First-principles data

NiAs-type SnCu, under biaxial strain of -1.2% in the (0001) plane
functional: GGA-PBEsol
intrinsic resistivity at 300 K: 5.2 micro-ohm cm

triniobium aluminide (Nb$_{3}$Al) [No. 71], at the lattice parameters of Mo$_{3}$Al
functional: GGA-PBEsol
density of electronic states g(E) within roughly 0.2 eV on either side of the Fermi level: 0.970 states/eV per atom
mean magnitude of the group velocity on the Fermi surface: 3.532 10⁵ m/s
Drude plasma energy ħω_p averaged over directions: 5.487 eV
direction-averaged ρλ: 7.057 10⁻¹⁶ Ω m²

B2 YCu
functional: r²SCAN
elastic stiffness coefficient c$_{44}$: 37.19 GPa
Drude plasma energy ħω_p averaged over directions: 5.356 eV
direction-averaged ρλ: 11.28 10⁻¹⁶ Ω m²
Voigt-Reuss-Hill Poisson ratio ν$_{VRH}$: 0.286
longitudinal sound velocity v$_{l}$ (polycrystalline): 4.521 km/s
v$_{t}$ (polycrystal): 2.474 km/s
experiment: C44 = 32.3 GPa (300 K, experiment quoted from Morris et al. 2004), Poisson's ratio = 0.3 (from measured elastic constants)

zinc-blende carborundum, under biaxial strain of +2% in the (110) plane
functional: HSE06@PBE
calculated band gap: 2.10 eV
experiment: unstrained SiC (3C, F-43m): band gap = 2.2 eV (298 K)

Li$_{5}$Mg$_{3}$ [No. 65]
functional: LDA
density of electronic states g(E) within roughly 0.4 eV on either side of the Fermi level: 0.451 states/eV per atom
G$_{H}$: 12.05 GPa
Young's modulus (Voigt–Reuss–Hill average): 31.11 GPa
highest Γ-point phonon frequency of the simulation cell: 345.6 cm^-1
Voigt-Reuss-Hill Poisson ratio ν$_{VRH}$: 0.291
longitudinal sound velocity v$_{l}$ (polycrystalline): 5.892 km/s

HfNbN$_{2}$ [No. 187]
functional: PW91
density of electronic states g(E) within roughly 0.2 eV on either side of the Fermi level: 0.339 states/eV per atom
mean magnitude of the group velocity on the Fermi surface: 4.646 10⁵ m/s

layered lithium cobalt dioxide, at a pressure of 3 GPa
functional: GGA-PBEsol
unit-cell parameter a: 2.803 Å
lattice parameter c: 13.69 Å
crystallographic density D$_{x}$: 5.234 g cm⁻³
⟨d$_{NN}$⟩: 1.943 Å
smallest first-neighbour distance of oxygen: 1.903 Å
d$_{max}$ from O to its first coordination shell: 2.064 Å
experiment: LiCoO2 (R-3m) at ambient pressure: a = 2.816, c = 14.016 Å (powder, cathode from discharged cell, before storage, X-ray diffraction); LiCoO2 (layered, R-3m) at ambient pressure: density = 5.1 g/cm³ (theoretical density)

BeZn$_{2}$S$_{3}$ [No. 156], under biaxial strain of +2% in the (10$\bar{1}$0) plane
functional: GLLB-SC
harmonic mean of the directional hole effective masses: 0.498 m_e